CuTlO2 in R-3m
functional: HISS
cell volume per atom: 14.7 Å³ per atom

Cu5NiSn2 in I4/mmm
functional: r²SCAN
cell volume per atom: 13.7 Å³ per atom

In5P4Sb in Cm
functional: r²SCAN
cell volume per atom: 27.4 Å³ per atom

Pt2Ag in P-3m1
functional: r2SCAN+SOC
cell volume per atom: 15.8 Å³ per atom

geikielite (MgTiO3) in R-3, -1.2% uniaxial strain along [1-100]
functional: AM05
cell volume per atom: 10.3 Å³ per atom
observed: unstrained MgTiO3 (R-3): volume 10.25 Å³/atom (diffraction)

CuTl2PS2 in I-4m2
functional: r²SCAN
cell volume per atom: 24.1 Å³ per atom

Sr2SeTe in R-3m
functional: PBEsol
cell volume per atom: 32.7 Å³ per atom

LiNbO2 in P63/mmc, -2% uniaxial strain along [11-20]
functional: PET-OMat-S+D3(BJ) (machine-learned potential)
cell volume per atom: 9.4 Å³ per atom
observed: unstrained LiNbO2 (P63/mmc): volume 9.66 Å³/atom (diffraction)

Sn3Ge3SeSTe4 in Cm
functional: PET-OMat-S (machine-learned potential)
cell volume per atom: 29.0 Å³ per atom

HfCuNi in I4mm
functional: optPBE-vdW
cell volume per atom: 14.9 Å³ per atom

zinc-blende cadmium telluride in F-43m, uniaxial strain ε = +2% along [001]
functional: PBEsol
cell volume per atom: 34.3 Å³ per atom
observed: unstrained CdTe (F-43m): volume 34.01 Å³/atom (diffraction)

MgY2O4 in Fd-3m
functional: r2SCAN+D3(BJ)
cell volume per atom: 14.2 Å³ per atom